Computed values

compound; space group; system; method; result; experiment
SbGaN2; No. 166; -; DFT (LDA); calculated band gap 0.00 eV; -
VMn3Se6; R-3; +0.8% biaxial strain in the (0001) plane; DFT-PBEsol; calculated band gap 0.00 eV; -
Ga7N2P2As3; No. 8; -; DFT-r2SCAN; calculated smallest direct gap 0.675 eV; -
Au-Cu-Sn compound Au3Cu3Sn2; No. 47; -; DFT-r2SCAN; density of states within about 0.2 eV of the Fermi level 0.332 states/eV per atom; -
bcc Cu; -; -; DFT-HSE06; calculated band gap 0.00 eV; Cu (Fm-3m): band gap = 0 eV (a metal, no gap)
Sc-Rh-Sn compound ScRhSn; No. 62; -; MACE-MPA-0 (machine-learned potential); energy of formation -0.81 eV per atom; -
La-Cu-Bi compound La3Cu3Bi4; No. 220; -; DFT-PBEsol; "lattice constant a 9.943 Å; density 9.752 g/cm³; mean distance to the nearest neighbour 2.854 Å"; a = 9.97 Å
MoAg2; Cmcm; -; N12; density of states within about 0.2 eV of the Fermi level 0.909 states/eV per atom; -